When argyrodite-type TiAg8S6 is calculated with r²SCAN+rVV10, the V/N is 19.6 Å³ per atom. As measured, it has a volume of 19.98 Å³/atom (diffraction).

We ran DFT (r2SCAN) on SrBrCl in Pnma and found that its D_calc is 4.06 g/cm^3, its energy above the convex hull of competing phases is -15 meV atom⁻¹ and its E_coh per atom is 4.13 eV/atom.

When the (10-10) surface of Ti5Ga4 in P63/mcm is calculated with RPBE, the E_ads(O) from RPBE is -3.23 eV, the RPBE-calculated adsorption energy E_ads for CO is -2.46 eV and the RPBE adsorption energy difference ΔE_O − ΔE_CO is -0.77 eV.

We ran DFT (r2SCAN) on Zn4CaS5 in P3m1 and found that its net magnetic moment μ is 0.00 μB per atom.

When a neutral V_{O} center in brownmillerite Al2Ca2O5 is calculated with DFT (r2SCAN), the change in net spin moment caused by a single vacancy is 0.00 μB.

We ran DFT (r2SCAN) on Co14Al in P42/mnm and found that its formation enthalpy is 0.02 eV/atom.

We ran r²SCANh on Ag5RbSe3 in P4/nbm and found that its net magnetic moment μ is 0.00 μB per atom.

We ran DFT (r2SCAN) on MgPd2Sb in Fm-3m and found that its net magnetic moment μ is 0.00 μB per atom.